Computed values

When half-Heusler MgCuSb (F-43m) (-1.5% biaxial strain in the (001) plane) is calculated with AM05, the mean atomic volume is 19.6 Å³ per atom. Measurements on unstrained MgCuSb (F-43m) find a volume of 19.55 Å³/atom (diffraction).
When CuSbCl$_2$I$_2$ (P3m1, trigonal) is calculated with DFT (LDA), the density of states within about 0.2 eV of the Fermi energy is 0.652 states/eV per atom.
When LiAgB2C2 (P-3m1) is calculated with PET-OMat-S (machine-learned potential), the mean atomic volume is 8.9 Å³ per atom.
We ran GFN1-xTB (tight binding) on AlB$_3$N$_3$P (Cm, monoclinic) (+3% biaxial strain in the (001) plane) (remark: doubtful) and found that its electron effective mass m* is 0.75 m0.
When Cu2InAlO4 (C2/m) is calculated with DFT-r2SCAN, the theoretical direct gap E$_g$,dir is 1.544 eV.
We ran DFT-PBE on θ-CuGa2 (P4/mmm) (+0.5% uniaxial strain along [110]) and found that its ⟨ε$_⊥$⟩ is -0.102 %.
We ran non-SCC DFTB (tight binding) on SiO$_2$ (I4$_1$/amd, tetragonal) and found that its relative energy E$_{rel}$ (reference: C2/c structure) is 306.1 meV per atom.
When MgHf2O5 (Cmcm) (+0.75% uniaxial strain along [001]) is calculated with DFT-PBEsol, the electron effective mass m* is 0.47 m0.
When SnSiO$_4$ (Cmmm, orthorhombic) is calculated with rev-vdW-DF2, the directional harmonic mean hole mass ⟨1/m$_h$*⟩⁻¹ is 1.555 m0.
We ran PET-MAD-S 1.6 (machine-learned potential) on Hf$_2$VCN$_2$ (Immm, orthorhombic) and found that its bulk elastic modulus is 243 GPa.
When BaSrAs4O12 (P2/m) is calculated with MACE-MPA-0+D3(BJ) (machine-learned potential), the ΔE$_f$ is -2.00 eV per atom.
When HfV$_3$Si$_8$ (Amm2, orthorhombic) is calculated with DFT-PBEsol, the density ρ is 5.638 g cm⁻³, the average nearest-neighbour interatomic distance is 2.465 Å, the lattice constant a is 7.159 Å, the lattice constant b is 3.476 Å, the c is 13.16 Å and the average V-site bond length (10 nearest neighbors) is 2.597 Å.
When Sc$_2$GeSiO$_7$ (Cm, monoclinic) is calculated with SevenNet-0+D3(BJ) (machine-learned potential), the mean atomic volume is 12.1 Å³ per atom.
We ran DFT-r2SCAN on B1 YbTe and found that its density of states within about 0.2 eV of the Fermi energy is 0.602 states/eV per atom and its mean Fermi speed is 1.246 10⁵ m/s.
We ran B3PW91 on Sn$_5$Si$_3$ (P$\bar{4}$3m, cubic) and found that its theoretical direct gap E$_g$,dir is 0.877 eV.
When a sheet of NiPtO4 is calculated with DFT-r2SCAN, the electron affinity (EA) is 6.92 eV.
When thortveitite-type In$_2$Ge$_2$O$_7$ is calculated with DFT (LDA) (remark: doubtful), the directional harmonic mean hole mass ⟨1/m$_h$*⟩⁻¹ is 1.269 m0.
We ran DFT (LDA) on SiGeN$_2$F$_2$ (Cmmm, orthorhombic) (remark: doubtful: it includes the strain energy of another functional's geometry) and found that its ΔE$_f$ is -1.37 eV per atom.
When GaAlPSb (Pmm2, orthorhombic) is calculated with DFT (LDA), the lowest Γ-point phonon frequency excluding acoustic modes (imaginary reported as negative) is 73.59 1/cm.
We ran PBE+D3(BJ) on SnSbBr (P3m1, trigonal) and found that its mean atomic volume is 31.2 Å³ per atom.
When Ba$_2$LaTaO$_6$ (C2/m, monoclinic) (+1% biaxial strain in the (001) plane) is calculated with RPBE, the theoretical direct gap E$_g$,dir is 3.788 eV.
When Mn$_2$FeCo (Immm, orthorhombic) is calculated with MEAM (force field), the mean atomic volume is 11.8 Å³ per atom.
We ran DFT-PBE on defect chalcopyrite CdGa$_2$Se$_4$ and found that its lattice constant a is 5.869 Å, its c is 10.98 Å, its density ρ is 4.986 g cm⁻³, its average nearest-neighbour interatomic distance is 2.489 Å, its shortest bond length from Cd to its first coordination sphere is 2.687 Å and its maximum first-shell bond length around cadmium is 2.687 Å. Experimentally, CdGa2Se4 (I-4) has a = 5.743, c = 10.73 Å (defect chalcopyrite, 298 K) and a density of 5.32 g/cm³ (defect chalcopyrite).
We ran PBE+D3(BJ) on CuI$_2$ (P4/mmm, tetragonal) and found that its mean atomic volume is 37.4 Å³ per atom.
We ran BLYP on GeSi$_7$ (Cm, monoclinic) (at 0.5 GPa) and found that its theoretical direct gap E$_g$,dir is 1.117 eV.
When Mg2PBr (R3m) is calculated with GW (G₀W₀@PBE), the theoretical direct gap E$_g$,dir is 1.359 eV.
When Tl$_4$C$_3$ (R$\bar{3}$m, rhombohedral) is calculated with PET-OMat-S (machine-learned potential), the polycrystalline shear modulus in the Voigt-Reuss-Hill approximation is 28.13 GPa, the Hill Young's modulus E$_H$ is 73.40 GPa, the second-order elastic constant C$_{11}$ is 123.4 GPa, the second-order elastic constant C$_{12}$ is 55.75 GPa, the second-order elastic constant C$_{13}$ is 32.86 GPa and the second-order elastic constant C$_{33}$ is 88.88 GPa.
We ran PET-OMat-S (machine-learned potential) on Mg$_4$CuSe$_5$ (I4/mmm, tetragonal) (-0.75% biaxial strain in the (001) plane) and found that its mean atomic volume is 20.0 Å³ per atom.
We ran DFT (LDA) on cuprite Cu$_2$O and found that its bulk elastic modulus is 140 GPa. When Cu2O (Pn-3m) is measured, the bulk modulus is 110 GPa (cuprite, low-temperature limit).
When InAlP2 (P3m1) (P3m1 order with 17% unlike pairs) is calculated with GFN1-xTB (tight binding), the mean atomic volume is 24.0 Å³ per atom.
We ran DFT-PBE on Ti$_3$Mn$_2$Al$_2$B$_3$ (R$\bar{3}$m, rhombohedral) and found that its net magnetic moment μ is 0.27 μ_B/atom.
We ran GFN1-xTB (tight binding) on RuCo$_2$NiSi$_8$ (R3m, rhombohedral) (-3% uniaxial strain along [1-100]) and found that its mean atomic volume is 14.6 Å³ per atom.